First-principles data

With r2SCAN meta-GGA, we obtain for CaMg5As4 (P-3m1) a highest phonon frequency of 347 cm-1, a highest longitudinal phonon frequency at gamma of 320 cm-1, a mean phonon frequency of 188 cm-1, a Debye temperature of the mean phonon frequency of 361 K, a widest phonon gap of 0 cm-1 and a zero point energy of 35.0 meV/atom.
Calculations on AlPSe3S (P1) with r2SCAN and r2SCAN+rVV10 yield a static dielectric constant of 8.1.
With r2SCAN meta-GGA, we obtain for In3GeO6 (Cmc21) (at 300 K) (remark: metallic, and in good metals electrons carry most of the heat; the lattice part leaves out scattering by electrons, so may be too high) an electronic thermal conductivity by Wiedemann Franz at 300 K of 23 W/(m K), a lattice thermal conductivity of 3.5 W/(m K), an isotopically pure lattice thermal conductivity of 3.5 W/(m K), a lattice thermal conductivity in 100 nm grains of 2.5 W/(m K), a lattice thermal diffusivity of 1.3 mm²/s, an isochoric heat capacity of 2.61 MJ/(m³ K) and a heat capacity weighted anharmonic linewidth percent of frequency of 3.5.
With r2SCAN meta-GGA, we obtain for rhombohedral perovskite lanthanum aluminium oxide (calculated at 300 K) a lattice thermal conductivity (a) of 9.1 W/(m K), a lattice thermal conductivity (b) of 9.1 W/(m K) and a lattice thermal conductivity (c) of 11 W/(m K). In experiments on it, the thermal conductivity is 9 W/(m K) (295 K) and the thermal conductivity is 0.32 W/(cm K) (single crystal, substrate at superconducting YBCO bolometer operating temperature).
Calculations on Ba3Sc4O9 (R-3) with r2SCAN meta-GGA yield a strongest infrared line of 288 cm-1, a strongest infrared line's intensity of 3666 km/mol, a total infrared intensity of 16261 km/mol and a highest polar longitudinal frequency of 724 cm-1.
Calculations on Ba2MgF6 (P-3m1) with r2SCAN meta-GGA yield an isochoric specific heat at 298 K of 0.480 J/(g K).
With r2SCAN meta-GGA, we obtain for Ca2SnGeN4 (Pmn2_1) a strongest infrared line of 511 cm-1, a strongest infrared line's intensity of 979 km/mol, a total infrared intensity of 7555 km/mol and a highest polar longitudinal frequency of 793 cm-1.
Calculations on CaMgSi (Pnma) (at 300 K) with r2SCAN meta-GGA yield a frequency below which heat is carried in 100 nm grains (50%) of 105 cm-1 and a frequency below which heat is carried in 100 nm grains (90%) of 210 cm-1.